Computed values

When TiAu3 (Pmmn, no. 59) is calculated with r2SCAN, the density of states at the Fermi level with spin-orbit coupling is 0.34 per eV per atom.

When Mn3Ir (P63/mmc, no. 194) is calculated with r2SCAN, the net magnetization is 1.00 μB per atom.

When Ag7PSe6 (P213) is calculated with r2SCAN, the electron band mass is 0.19 m_e.

When MgGa2Te3Se (P1, no. 1) is calculated with r²SCAN+rVV10, the conduction-band effective mass at 13° from [10−1] is 0.30 m_e, the conduction-band effective mass at 17° from [111] is 0.44 m_e and the electron effective mass m_e* (9° off the b-axis) is 0.73 m_e.

We ran r²SCAN+rVV10 on BaP3 (C2/m, no. 12) and found that its electron band mass is 0.47 m_e.

When Fe2WAl (P4/mmm, no. 123) is calculated with r2SCAN, the reflectance at a wavelength of 450 nm is 48 %, the reflectance at a wavelength of 550 nm is 51 %, the reflectance at a wavelength of 633 nm is 49 % and the reflectance at a wavelength of 650 nm is 49 %.

We ran r2SCAN on K2BaPu2O7 (I4/mmm, no. 139) and found that its electron band mass is 4.60 m_e.

We ran r2SCAN on CrAu8Al2 (C2/m, no. 12) and found that its volume per atom is 16.8 Å^3/atom.

When Ba2Au4ZnIn3 (P-4m2, no. 115) is calculated with r2SCAN, the L* value is 85, the CIELAB red-green coordinate a* is 1, the b* coordinate in CIELAB colour space is 1 and the chroma (C*_ab) is 1.

When AgZn2GaSe4 (Pm, no. 6) is calculated with r2SCAN, the silver electric field gradient (V_zz) is -2.54 ×10²¹ V/m², the quadrupole asymmetry parameter for silver is 0.65, the gallium electric field gradient (V_zz) is -4.93 ×10²¹ V/m², the quadrupole asymmetry parameter for gallium is 0.02, the magnitude of C_Q(Ga) is 20.4 MHz and the highest Ga NQR frequency is 10.2 MHz.

When Pt7CuGe2 (I4/mmm, no. 139) is calculated with r2SCAN, the (ρλ)_max (worst transport axis) is 12.9 ×10⁻¹⁶ Ω m².

We ran r²SCAN+rVV10 on La2RhAs2 (P63/mmc, no. 194) and found that its orbital-resolved DOS at E_F for La 5d (eV⁻¹ per La atom) is 0.31, its orbital-resolved DOS at E_F for La 4f (eV⁻¹ per La atom) is 0.059, its orbital-resolved DOS at E_F for Rh 4d (eV⁻¹ per Rh atom) is 1.51, its orbital-resolved DOS at E_F for As 4s (eV⁻¹ per As atom) is 0.010 and its orbital-resolved DOS at E_F for As 4p (eV⁻¹ per As atom) is 0.49.

When Cs2ReOCl5 (I4mm, no. 107) is calculated with r²SCAN+rVV10 shifted to the HSE06 gap, the calculated onset energy in excess of the band gap E_g is 1.99 eV, the direct optical absorption onset E_onset at 10 μm⁻¹ is 4.37 eV, the direct contribution to the absorption coefficient at 589 nm is 0.00 per μm and the maximum theoretical PV efficiency for a 0.5-micrometer-thick absorber (direct absorption only) is 3.4 %.

In the lab, Li2CoSnS4 (Pc) shows a density of 3.139 g/cm³ (monoclinic, calculated from X-ray cell). When Li2CoSnS4 (Pc) is calculated with r2SCAN, the shear modulus μ is 19.0 GPa, the Young's modulus is 49.6 GPa, the Poisson's ratio is 0.30, the density ρ is 3.13 g/cm³, the hydrostatic bulk modulus is 41.9 GPa and the universal anisotropy index (5G_V/G_R + K_V/K_R − 6) is 0.22.

We ran r2SCAN on La8Co3Pd2 (C2/m, no. 12) and found that its 5d-projected electron count per La site in the occupied bands is 2.1, its DOS-weighted average of E − E_F over occupied La 5d states is -1.70 eV, its 4f-projected electron count per La site in the occupied bands is 0.2, its DOS-weighted average of E − E_F over occupied La 4f states is -1.57 eV, its 3d-projected electron count per Co site in the occupied bands is 8.0 and its DOS-weighted average of E − E_F over occupied Co 3d states is -1.65 eV.

We ran r²SCAN+U on AgMnO3 (Cmmm) and found that its Drude plasma energy ħΩ_p is 1.97 eV, its v_F,rms is 2.33 ×10⁵ m/s, its ρ·λ is 34.3 ×10⁻¹⁶ Ω m², its minimum plasma energy ħω_p is 1.30 eV, its maximum Drude plasma frequency is 2.36 eV and its resistivity–mean free path product along the best axis is 27.5 ×10⁻¹⁶ Ω m².

Measurements on IrTe2 (P-3m1) find a plasma energy of 4.84 eV (roughly, in the basal plane, at 300 K, by optical reflectance, on a single crystal). We ran r²SCAN+rVV10 on triclinic IrTe2 (P-1) and found that its Drude plasma energy ħΩ_p is 3.30 eV, its v_F,rms is 5.87 ×10⁵ m/s, its ρ·λ is 28.1 ×10⁻¹⁶ Ω m², its minimum plasma energy ħω_p is 1.80 eV, its maximum Drude plasma frequency is 4.42 eV and its resistivity–mean free path product along the best axis is 16.2 ×10⁻¹⁶ Ω m².

We ran HSE06 on Ca2AlO3Br (P4/nmm) and found that its calculated E_g^dir is 6.30 eV and its calculated band gap including spin-orbit coupling is 5.77 eV.

When V2InC (P63/mmc, no. 194) is calculated with r2SCAN, the orbital-resolved DOS at E_F for V 3d (eV⁻¹ per V atom) is 1.05, the orbital-resolved DOS at E_F for In 5s (eV⁻¹ per In atom) is 0.007, the orbital-resolved DOS at E_F for In 5p (eV⁻¹ per In atom) is 0.17 and the orbital-resolved DOS at E_F for C 2p (eV⁻¹ per C atom) is 0.056.

When RaPb2Se3 (Immm, no. 71) is calculated with r²SCAN+rVV10, the electron density-of-states effective mass is 0.89 m_e, the conduction-band effective DOS at 300 K is 2.1e+19 per cm³, the E_CB2 − E_CB1 is 0.08 eV, the hole effective mass is 0.48 m_e, the hole density-of-states effective mass is 0.86 m_e and the effective density of states in the valence band at 300 K is 2e+19 per cm³.

When Fe2ZnAl3 (P4/mmm, no. 123) is calculated with r2SCAN, the (ρλ)_max (worst transport axis) is 63.3 ×10⁻¹⁶ Ω m².

When CaCo2O2(PO4)2 (Fddd, no. 70) is calculated with r²SCAN+U, the Co magnetic moment is 2.05 μ_B.

We ran r2SCAN on Mg4AgAu15 (P4/mmm, no. 123) and found that its spectral position of the reflectivity minimum is 480 nm and its dip reflectivity R_dip is 50 %.

We ran r²SCAN+rVV10 on Sr3TaAs3O (Pnma, no. 62) and found that its 2p-projected electron count per O site in the occupied bands is 5.0 and its O 2p-band center vs. VBM (occupied states) is -4.80 eV.

When Na2PbPuI8 (P2/m, no. 10) is calculated with r²SCAN+U, the magnitude of the Pu spin magnetic moment with spin-orbit coupling is 4.24 μ_B.

We ran r2SCAN on CsK2(O2)3 (P6/mmm, no. 191) and found that its effective mass of electrons in the (001) plane is 2.3 m_e.

We ran r²SCAN+U on Cs3TlNi2F9 (P-3m1) and found that its d_NN(Ni–F) is 2.01 angstrom, its d_NN(Tl–F) is 2.41 angstrom and its d_NN(Cs–F) is 3.04 angstrom.

When ordered Hf0.5Zr0.5Al (P4/mmm, no. 123) is calculated with r2SCAN, the reflectance at a wavelength of 450 nm is 46 %, the reflectance at a wavelength of 550 nm is 47 %, the reflectance at a wavelength of 633 nm is 50 % and the reflectance at a wavelength of 650 nm is 50 %.

When RbCuHfTe2S (Cmcm, no. 63) is calculated with r²SCAN+rVV10, the volume per atom is 26.7 Å^3/atom.

When Ag3In2 (P-3m1, no. 164) is calculated with r2SCAN, the volume per atom is 21.1 Å^3/atom.

When VCo3Ni4 (I4/mmm, no. 139) is calculated with r2SCAN, the net magnetization is 0.82 μB per atom.

We ran r2SCAN on MnPd3Al2 (P4/mmm, no. 123) and found that its interband imaginary permittivity ε″ at 0.5 eV is 57, its interband imaginary permittivity ε″ at 0.75 eV is 71, its interband imaginary permittivity ε″ at 1 eV is 40, its interband imaginary permittivity ε″ at 1.25 eV is 19, its interband imaginary permittivity ε″ at 1.5 eV is 12 and its interband imaginary permittivity ε″ at 2 eV is 11.